{"formula": "W4S5Se3", "sg": "Cm", "case": "Cm order with 40% unlike pairs", "xc": "DFT-PBE", "remark": "doubtful: it includes the strain energy of another functional's geometry", "enthalpy of formation [eV per atom]": -0.73}
{"formula": "GeS4Sb4", "sg": "P-3m1", "xc": "DFT (LDA)", "remark": "without LO-TO splitting", "highest optical phonon frequency at Γ [cm-1]": 266}
{"formula": "hafnium molybdenum oxide (HfMoO5)", "sg": "C2/m", "case": "Cm ordering, 86% unlike pairs", "xc": "DFT-r2SCAN", "configurational energy (Pm ordering taken as zero) [meV atom⁻¹]": -79.11}
{"formula": "Ti-Mo-Co compound TiMoCo4", "sg": "F-43m", "xc": "DFT-r2SCAN", "density of states within about 0.2 eV of the Fermi energy [states/eV per atom]": 1.625}
{"formula": "half-Heusler NiSbY", "xc": "revTPSS", "volume [Å^3/atom]": 20.7, "measured": "volume 20.96 Å³/atom (diffraction)"}
{"formula": "InGaAlP3", "sg": "Cm", "xc": "PET-OMat-S+D3(BJ) (machine-learned potential)", "G_VRH [GPa]": 40.75, "polycrystalline Young's modulus (Hill) [GPa]": 104.0, "νH": 0.276, "calculated Vickers hardness (empirical relation) [GPa]": 6.153, "polycrystalline longitudinal sound velocity [km/s]": 5.838, "transverse acoustic velocity vT in polycrystalline form [km/s]": 3.249}
{"formula": "chromium iron boride (CrFeB8)", "sg": "C2/m", "xc": "PET-OMat-S (machine-learned potential)", "remark": "without LO-TO splitting", "highest optical phonon frequency at Γ [cm-1]": 935}
{"formula": "niobium tungsten molybdenum silicide (NbWMoSi6)", "sg": "Imm2", "case": "external pressure of 4 GPa", "xc": "MACE-MPA-0 (machine-learned potential)", "volume [Å^3/atom]": 13.7}
{"formula": "Pu2C3-type yttrium sesquicarbide", "xc": "DFT-r2SCAN", "density of states within about 0.4 eV of the Fermi energy [states/eV per atom]": 0.333}
{"formula": "ZrHf3O8", "sg": "Cmmm", "xc": "MACE-MPA-0 (machine-learned potential)", "G_VRH [GPa]": 98.80, "polycrystalline Young's modulus (Hill) [GPa]": 255.6, "νH": 0.293, "polycrystalline longitudinal sound velocity [km/s]": 6.456, "transverse acoustic velocity vT in polycrystalline form [km/s]": 3.492, "ΘD (elastic) [K]": 494.9}
{"formula": "ordered In0.5Ga0.5S", "sg": "R3m", "xc": "MACE-MPA-0+D3(BJ) (machine-learned potential)", "volume [Å^3/atom]": 24.3}
{"formula": "aluminum arsenide", "xc": "PBE+D3(BJ)", "remark": "without LO-TO splitting", "highest optical phonon frequency at Γ [cm-1]": 360, "measured": "highest zone-centre phonon 363 cm⁻¹ (zinc blende, Raman)"}
{"formula": "NaLiHgTe2", "sg": "P-4m2", "xc": "AM05", "bulk modulus [GPa]": 33}
{"formula": "Ta2MoCN2", "sg": "P-6m2", "xc": "WC", "density of states within about 0.2 eV of the Fermi energy [states/eV per atom]": 0.316}
{"formula": "cadmium tungsten carbide (Cd2WC2)", "sg": "Imm2", "xc": "DFT-PBEsol", "enthalpy of formation [eV per atom]": 1.05}
{"formula": "calcium zinc oxide (Ca5ZnO6)", "sg": "P-6m2", "xc": "r2SCAN+D4", "conduction-band effective mass [m_0]": 0.49}
{"formula": "rock-salt TiN", "sg": "Fm-3m", "case": "-0.8% uniaxial strain along [001]", "xc": "DFT-r2SCAN", "density of states within about 0.2 eV of the Fermi energy [states/eV per atom]": 0.394, "mean Fermi velocity ⟨vF⟩ [10⁵ m/s]": 7.492}
{"formula": "double perovskite BYNO", "case": "uniaxial strain ε = -0.75% along [111]", "xc": "DFT-PBE", "total energy per atom referenced to zero strain [meV atom⁻¹]": 0.516, "uniaxial normal stress (compression negative) [GPa]": -1.285}
{"formula": "Ba2CaTi3O9", "sg": "Amm2", "xc": "MACE-MPA-0+D3(BJ) (machine-learned potential)", "frequency of the lowest Γ-point optical mode (negative values denote imaginary frequencies) [cm-1]": -74.29}
{"formula": "lithium manganese cobalt arsenide (Li2MnCoAs2)", "sg": "P-4m2", "case": "uniaxial strain ε = +1.6% along [100]", "xc": "DFT (LDA)", "remark": "doubtful", "theoretical VBM–CBM gap [eV]": 0.00}
{"formula": "CaTiO3", "sg": "R3m", "xc": "HSE03", "theoretical minimum vertical band gap [eV]": 4.211, "measured": "CaTiO3 (orthorhombic perovskite, Pnma): smallest direct gap 3.5 eV (Gamma-Gamma, approximate)"}
{"formula": "NbSe3TeW", "sg": "P3m1", "case": "(0001)-plane biaxial strain: +3%", "xc": "PBE+D3(BJ)", "volume [Å^3/atom]": 22.5}
{"formula": "manganese cobalt boride (MnCoB8)", "sg": "P2/m", "xc": "rSCAN", "magnetic moment per atom [μ_B/atom]": 0.17}
{"formula": "AsBInSb", "sg": "P3m1", "xc": "WC", "density of states within about 0.2 eV of the Fermi energy [states/eV per atom]": 0.070}
{"formula": "alpha-quartz SiO2", "sg": "P3221", "case": "-4.5% biaxial strain in the (0001) plane, other dimensions held", "xc": "DFT-PBEsol", "remark": "without LO-TO splitting", "highest optical phonon frequency at Γ [cm-1]": 1129, "measured": "unstrained SiO2 (P3221): highest zone-centre phonon 1157 cm⁻¹ (1.5 K, infrared reflectivity fit)"}
{"formula": "ordered ZnSe0.5Te0.5", "sg": "R3m", "xc": "PBE+D3(BJ)", "remark": "without LO-TO splitting", "highest optical phonon frequency at Γ [cm-1]": 213}
{"formula": "ordered Sn0.5Si0.5O2", "sg": "P2", "case": "+2% axial strain along [010] at fixed cross-section", "xc": "HSE06@PBE", "theoretical minimum vertical band gap [eV]": 4.050}
{"formula": "B3N2P", "sg": "Amm2", "xc": "r2SCAN+rVV10", "remark": "doubtful", "harmonic mean of the directional hole effective masses [m_0]": 0.469}
{"formula": "MoGeSi", "sg": "P4/mmm", "case": "-0.75% biaxial strain in the (001) plane", "xc": "DFT-PBEsol", "perpendicular strain ε⊥ along the (001) normal [%]": 0.334}
{"formula": "rubidium potassium chloride (RbK5Cl6)", "sg": "C2/m", "case": "(100)-plane biaxial strain: +0.75%", "xc": "DFT-PBEsol", "volume [Å^3/atom]": 31.5}
{"formula": "nickel phosphorus trisulfide", "sg": "C2/m", "xc": "PBE+D3(BJ)", "remark": "not the ground state", "smallest first-neighbour distance of sulfur [angstrom]": 2.046, "maximum distance from S to its first-shell neighbors [angstrom]": 2.050}
{"formula": "ordered Hf0.5Zr0.5O2", "sg": "Cmmm", "case": "+2.25% [100]/[010] shear strain", "xc": "DFT-PBE", "frequency of the lowest Γ-point optical mode (negative values denote imaginary frequencies) [cm-1]": 106.4, "direction-averaged optical dielectric constant": 4.868, "directionally averaged long-wavelength refractive index": 2.206}